{"formula": "Mn3Co4Ga (100) surface", "sg": "I4/mmm, No. 139", "case": "film thickness 4.0 Å", "xc": "GGA-PBEsol", "magnetic moment [μB per atom]": 1.9}
{"formula": "MnGe4Se5", "sg": "I4", "case": "(100) surface, 8.7 Å film", "xc": "HSE06", "magnetic moment [μB per atom]": 0.5}
{"formula": "Cs2CuMnCl6", "sg": "I4/mmm, No. 139", "xc": "LDA+U", "magnetic moment [μB per atom]": 0.4}
{"formula": "Fe2Co5Ge (100) surface", "sg": "Pbam, No. 55", "case": "film thickness 7.3 Å", "xc": "HSE06", "magnetic moment [μB per atom]": 1.9}
{"formula": "YFe2Ge2", "sg": "I4/mmm, No. 139", "xc": "r²SCAN", "magnetic moment [μB per atom]": 0.9}
{"formula": "trimanganese silicide (100) surface", "sg": "Pmmn, No. 59", "case": "film thickness 4.1 Å", "xc": "GGA-PBEsol", "remark": "doubtful", "magnetic moment [μB per atom]": 0.2}
{"formula": "CrPdP", "sg": "P-62m, No. 189", "xc": "rev-vdW-DF2+SOC", "magnetic moment [μB per atom]": 1.0}
{"formula": "YScFe2CGe2 (010) surface", "sg": "Cm, No. 8", "case": "film thickness 5.8 Å", "xc": "HSE03", "magnetic moment [μB per atom]": 0.6}
{"formula": "CdI2-type cobalt(II) bromide", "case": "isolated sheet, 2 monolayers", "xc": "LDA", "magnetic moment [μB per atom]": 1.0}
{"formula": "FeCuAl (100) surface", "sg": "P4/nmm, No. 129", "case": "film thickness 4.4 Å", "xc": "r²SCAN", "magnetic moment [μB per atom]": 1.0}
{"formula": "HfNbMn2 (110) surface", "sg": "Fm-3m, No. 225", "case": "film thickness 8.7 Å", "xc": "LDA", "magnetic moment [μB per atom]": 0.4}
{"formula": "gadolinium monosilicide", "sg": "Pnma, No. 62", "lab value": "saturation moment per atom = 3.65 μB (single crystal, in a saturating field, 4.2 K, pulsed-field magnetization up to 40 T)", "xc": "r²SCAN", "magnetic moment [μB per atom]": 3.8}
{"formula": "BaIrGeO6 (11-20) surface", "sg": "P312, No. 149", "case": "film thickness 5.1 Å", "xc": "r²SCAN", "remark": "not the ground state; doubtful", "magnetic moment [μB per atom]": 0.1}
{"formula": "MnPdTe4", "sg": "C2/m, No. 12", "xc": "r²SCAN", "magnetic moment [μB per atom]": 0.5}
{"formula": "ScInGaCrO6", "sg": "R3", "xc": "WC", "magnetic moment [μB per atom]": 0.3}
{"formula": "GdY2Zn6Al6", "sg": "Fmmm", "xc": "GGA-PBEsol", "magnetic moment [μB per atom]": 0.5}
{"formula": "V7Co6", "case": "film with its surfaces parallel to the (10-11) planes, roughly 8 Å in thickness, outermost Co sites occupied by Fe", "xc": "BEEF-vdW", "remark": "doubtful: the cells may differ in a second way, such as a distortion that only some of them made, so their differences needn't come from the stated change", "magnetic moment [μB per atom]": 0.2}
{"formula": "Co4PdNi", "sg": "Amm2", "case": "(010) surface, 5.1 Å film", "xc": "r²SCAN", "magnetic moment [μB per atom]": 1.5}
{"formula": "CoPt3Ni2", "sg": "C2/m, No. 12", "xc": "HSE06", "magnetic moment [μB per atom]": 0.9}
{"formula": "Fe2Ge", "case": "(110) film, about 11 Å thick, with Ru for the outermost Fe", "xc": "LDA", "magnetic moment [μB per atom]": 0.8}
{"formula": "chromium selenide bromide", "sg": "Pmmn, No. 59", "xc": "r2SCAN-L", "magnetic moment [μB per atom]": 1.0}
{"formula": "Rh2O3(II)-type ferric oxide", "sg": "Pbcn, No. 60", "lab value": "Fe2O3 (γ (maghemite)): saturation moment per atom = 0.478 μB", "xc": "HSE06", "magnetic moment [μB per atom]": 2.0}
{"formula": "Pt3Ni (110) surface", "sg": "Pmmm, No. 47", "case": "film thickness 4.4 Å", "xc": "HSE06", "magnetic moment [μB per atom]": 0.7}
{"formula": "Fe2PtNi (10-10) surface", "sg": "R-3m, No. 166", "case": "film thickness 6.8 Å", "xc": "HSE06", "magnetic moment [μB per atom]": 1.9}